First-principles data

When GaIn2PSb2 (space group Imm2) is calculated with GGA-PBE, the lattice parameter a is 4.406 Å, the unit cell dimension b is 13.34 Å, the c is 6.256 Å, the mass per unit volume is 5.183 g/cc and the average nearest-neighbor distance ⟨d_NN⟩ is 2.600 Å.
We ran r²SCAN on ZrSi2O6 (space group C222) (at 1.5 GPa) and found that its lattice parameter a is 5.142 Å, its unit cell dimension b is 9.842 Å, its c is 5.973 Å, its mass per unit volume is 2.674 g/cc, its average nearest-neighbor distance ⟨d_NN⟩ is 1.647 Å and its distance from oxygen to the closest atom in its first coordination shell is 1.607 Å.
When Ca3Ag3PAs2 (space group P-6) (+1.2% biaxial strain in the (0001) plane) is calculated with GGA-PBEsol, the lattice parameter a is 7.121 Å, the c is 4.181 Å, the mass per unit volume is 5.649 g/cc, the average nearest-neighbor distance ⟨d_NN⟩ is 2.775 Å, the distance from calcium to the closest atom in its first coordination shell is 2.950 Å and the longest Ca–neighbour distance in the first coordination sphere is 3.750 Å.
We ran GGA-PBE on Cr20Mn3P6 (space group Fm-3m) and found that its lattice parameter a is 11.18 Å.
We ran GGA-PBE on NiRu3 (space group P-6m2) (+3% biaxial strain in the (0001) plane) and found that its lattice parameter a is 2.778 Å, its c is 8.230 Å, its mass per unit volume is 10.93 g/cc, its average nearest-neighbor distance ⟨d_NN⟩ is 2.600 Å, its distance from nickel to the closest atom in its first coordination shell is 2.591 Å and its longest Ni–neighbour distance in the first coordination sphere is 2.778 Å.
We ran GGA-PBE on Ga9Cr3C5 (space group Amm2) and found that its lattice parameter a is 3.235 Å, its unit cell dimension b is 14.65 Å and its c is 9.867 Å.
We ran r²SCAN on Al3Pt2 (space group P-3m1) and found that its lattice parameter a is 4.206 Å, its c is 5.194 Å, its mass per unit volume is 9.829 g/cc and its average nearest-neighbor distance ⟨d_NN⟩ is 2.513 Å. Measurements on Al3Pt2 (P-3m1) find a = 4.207, c = 5.173 Å (Ni2Al3 type, powder XRD with LaB6 standard). Measurements on Al3Pt2 (phase not stated) find a density of 9.862 g/cm³ (phase stable below 1794 K, X-ray).
We ran PBE+D3(BJ) on H2CdO2 (space group P-3m1) (-1.6% biaxial strain in the (0001) plane) and found that its lattice parameter a is 3.496 Å, its c is 4.646 Å, its mass per unit volume is 4.944 g/cc, its average nearest-neighbor distance ⟨d_NN⟩ is 1.243 Å, its distance from oxygen to the closest atom in its first coordination shell is 0.975 Å and its longest O–neighbour distance in the first coordination sphere is 0.975 Å. When unstrained H2CdO2 (CdI2 type, P-3m1) is measured, a = 3.48, c = 4.67 Å. When unstrained H2CdO2 (trigonal, P-3m1) is measured, the density is 4790 kg/m³, or 4.79 g/cm³ (288 K).
We ran PBE+U on Cr4FeSr5O14 (space group P-3m1) and found that its lattice parameter a is 5.666 Å and its c is 11.78 Å.
We ran r²SCAN on SnSi3CGe3 (space group Pmm2) (-3.6% biaxial strain in the (001) plane) and found that its lattice parameter a is 3.623 Å, its unit cell dimension b is 7.432 Å, its c is 5.488 Å, its mass per unit volume is 4.864 g/cc, its average nearest-neighbor distance ⟨d_NN⟩ is 2.184 Å and its distance from tin to the closest atom in its first coordination shell is 2.506 Å.
We ran PBE+D3(BJ) on GaSe (space group P-6m2) and found that its lattice parameter a is 3.774 Å, its c is 15.84 Å, its mass per unit volume is 5.055 g/cc and its average nearest-neighbor distance ⟨d_NN⟩ is 2.460 Å. Experiment gives GaSe (P-6m2) a = 3.75, c = 15.9 Å (ε). Experiment gives GaSe (hexagonal (lamellar)) a density of 5.01 g/cm³.
We ran PBE+D3(BJ) on AlBN2 (space group Amm2) and found that its lattice parameter a is 6.195 Å, its unit cell dimension b is 2.773 Å, its c is 14.98 Å, its mass per unit volume is 2.547 g/cc, its average nearest-neighbor distance ⟨d_NN⟩ is 1.559 Å and its distance from boron to the closest atom in its first coordination shell is 1.382 Å.
We ran r²SCAN on ordered YIn0.5Ga0.5O3 (space group R3) (at 8 GPa) and found that its lattice parameter a is 5.460 Å, its c is 14.26 Å, its mass per unit volume is 6.202 g/cc, its average nearest-neighbor distance ⟨d_NN⟩ is 2.047 Å, its distance from oxygen to the closest atom in its first coordination shell is 1.973 Å and its longest O–neighbour distance in the first coordination sphere is 2.364 Å.
When Zr2Hf2CN3 (space group R-3m) is calculated with GGA-PBE, the lattice parameter a is 3.251 Å, the c is 31.88 Å, the mass per unit volume is 10.13 g/cc, the average nearest-neighbor distance ⟨d_NN⟩ is 2.273 Å, the distance from carbon to the closest atom in its first coordination shell is 2.294 Å and the longest C–neighbour distance in the first coordination sphere is 2.294 Å.
We ran GGA-PBEsol on InGaAsSb (space group Pmm2) (-1.5% biaxial strain in the (001) plane) and found that its lattice parameter a is 4.222 Å, its unit cell dimension b is 4.262 Å, its c is 6.215 Å, its mass per unit volume is 5.660 g/cc, its average nearest-neighbor distance ⟨d_NN⟩ is 2.567 Å and its distance from arsenic to the closest atom in its first coordination shell is 2.506 Å.
We ran GGA-PBEsol on In4AlP3Sb2 (space group Cm) and found that its lattice parameter a is 22.33 Å, its unit cell dimension b is 4.262 Å, its c is 6.002 Å, its mass per unit volume is 4.962 g/cc, its average nearest-neighbor distance ⟨d_NN⟩ is 2.537 Å and its conventional-cell β is 105.4 °.
We ran GGA-PBE on stishovite (SiO2) and found that its lattice parameter a is 4.229 Å, its c is 2.689 Å, its mass per unit volume is 4.147 g/cc and its average nearest-neighbor distance ⟨d_NN⟩ is 1.773 Å. In experiments on SiO2 (P42/mnm), a = 4.179, c = 2.665 Å (stishovite, 298 K, X-ray diffraction) and the density is 4.28 g/cm³ (stishovite, calculated from X-ray cell).
We ran GGA-PBEsol on Na3ScAs2 (space group Cmmm) (at 8 GPa) and found that its lattice parameter a is 8.035 Å, its unit cell dimension b is 10.47 Å, its c is 3.408 Å, its mass per unit volume is 3.054 g/cc, its average nearest-neighbor distance ⟨d_NN⟩ is 2.604 Å and its distance from sodium to the closest atom in its first coordination shell is 2.621 Å.
When Ni2PtMn3Sb3 (space group P3m1) is calculated with GGA-PBEsol, the lattice parameter a is 4.184 Å, the c is 10.33 Å, the mass per unit volume is 8.938 g/cc and the average nearest-neighbor distance ⟨d_NN⟩ is 2.524 Å.
When Cu3Pt3Co (space group Imm2) (+2.25% biaxial strain in the (001) plane) is calculated with GGA-PBEsol, the lattice parameter a is 2.724 Å, the unit cell dimension b is 3.766 Å, the c is 18.19 Å, the mass per unit volume is 14.86 g/cc, the average nearest-neighbor distance ⟨d_NN⟩ is 2.485 Å and the distance from cobalt to the closest atom in its first coordination shell is 2.452 Å.
We ran GGA-PBE on P2TeO8 (space group Pnnm) (+3% biaxial strain in the (001) plane) and found that its lattice parameter a is 7.251 Å, its unit cell dimension b is 7.989 Å, its c is 5.146 Å, its mass per unit volume is 3.537 g/cc, its average nearest-neighbor distance ⟨d_NN⟩ is 1.587 Å and its distance from oxygen to the closest atom in its first coordination shell is 1.458 Å.
When ordered InGa0.5Al0.5S3 (space group P-6m2) (at 1 GPa) is calculated with GGA-PBEsol, the lattice parameter a is 3.932 Å, the c is 15.24 Å, the mass per unit volume is 4.221 g/cc, the average nearest-neighbor distance ⟨d_NN⟩ is 2.419 Å, the distance from gallium to the closest atom in its first coordination shell is 2.270 Å and the longest Ga–neighbour distance in the first coordination sphere is 2.488 Å.
We ran PBE+D3(BJ) on ordered W0.75Mo0.25S2 (space group P-6m2) (-1.5% biaxial strain in the (0001) plane) and found that its lattice parameter a is 3.105 Å, its c is 24.35 Å, its mass per unit volume is 7.383 g/cc, its average nearest-neighbor distance ⟨d_NN⟩ is 2.396 Å, its distance from molybdenum to the closest atom in its first coordination shell is 2.390 Å and its longest Mo–neighbour distance in the first coordination sphere is 2.390 Å.
We ran GGA-PBEsol on PdTiGe (space group P-62m) (-3% biaxial strain in the (0001) plane) and found that its lattice parameter a is 6.361 Å, its c is 3.823 Å, its mass per unit volume is 8.438 g/cc, its average nearest-neighbor distance ⟨d_NN⟩ is 2.506 Å, its distance from titanium to the closest atom in its first coordination shell is 2.663 Å and its longest Ti–neighbour distance in the first coordination sphere is 3.009 Å. In the lab, unstrained PdTiGe (P-62m) shows a = 6.603, c = 3.7 Å (X-ray diffraction).
We ran GGA-PBE on MnCaSi (space group P4/nmm) (+0.75% uniaxial strain along [001]) and found that its lattice parameter a is 3.936 Å, its c is 7.798 Å, its mass per unit volume is 3.384 g/cc, its average nearest-neighbor distance ⟨d_NN⟩ is 2.602 Å, its distance from manganese to the closest atom in its first coordination shell is 2.394 Å and its longest Mn–neighbour distance in the first coordination sphere is 2.394 Å. In experiments on unstrained MnCaSi (P4/nmm), a = 4.172, c = 7.121 Å (powder, neutron diffraction at low temperature).
We ran r²SCAN on TaNb6N7 (space group R-3) (at 6 GPa) and found that its lattice parameter a is 8.271 Å, its c is 7.493 Å, its mass per unit volume is 9.386 g/cc, its average nearest-neighbor distance ⟨d_NN⟩ is 2.132 Å, its distance from tantalum to the closest atom in its first coordination shell is 2.109 Å and its longest Ta–neighbour distance in the first coordination sphere is 2.109 Å.
When ZnGaAlO4 (space group R3m) (+3% uniaxial strain along [11-20]) is calculated with GGA-PBE, the lattice parameter a is 3.137 Å, the c is 25.94 Å, the mass per unit volume is 4.978 g/cc, the average nearest-neighbor distance ⟨d_NN⟩ is 1.938 Å, the distance from aluminum to the closest atom in its first coordination shell is 1.979 Å and the longest Al–neighbour distance in the first coordination sphere is 2.096 Å.
We ran rev-vdW-DF2 on Ni3GeO4 (space group Cm) (-1% uniaxial strain along [001]) and found that its lattice parameter a is 4.254 Å, its unit cell dimension b is 4.163 Å, its c is 9.071 Å, its mass per unit volume is 6.623 g/cc, its average nearest-neighbor distance ⟨d_NN⟩ is 1.987 Å and its distance from oxygen to the closest atom in its first coordination shell is 1.949 Å.
When Ni5Sc (space group P6/mmm) is calculated with GGA-PBE, the lattice parameter a is 4.746 Å, the c is 3.964 Å, the mass per unit volume is 7.268 g/cc, the average nearest-neighbor distance ⟨d_NN⟩ is 2.446 Å, the distance from scandium to the closest atom in its first coordination shell is 2.740 Å and the longest Sc–neighbour distance in the first coordination sphere is 3.092 Å. Experimentally, it has a = 4.69, c = 3.887 Å (diffraction).
We ran GGA-PBE on ordered Hg0.5Zn0.5S (space group P3m1) (-1% uniaxial strain along [11-20]) and found that its lattice parameter a is 4.026 Å, its c is 20.12 Å, its mass per unit volume is 5.864 g/cc, its average nearest-neighbor distance ⟨d_NN⟩ is 2.440 Å, its distance from sulfur to the closest atom in its first coordination shell is 2.347 Å and its longest S–neighbour distance in the first coordination sphere is 2.560 Å.
When In2Au (space group Fm-3m) is calculated with GGA-PBEsol, the lattice parameter a is 6.535 Å, the mass per unit volume is 10.15 g/cc and the average nearest-neighbor distance ⟨d_NN⟩ is 2.830 Å. As measured, it has a = 6.515 Å (fluorite type) and a density of 10.3 g/cm³.
We ran LDA on Ti2LaNaO6 (space group Pmm2) (at 10 GPa) and found that its lattice parameter a is 3.761 Å, its unit cell dimension b is 7.633 Å, its c is 3.761 Å, its mass per unit volume is 5.439 g/cc, its average nearest-neighbor distance ⟨d_NN⟩ is 2.030 Å and its distance from oxygen to the closest atom in its first coordination shell is 1.834 Å.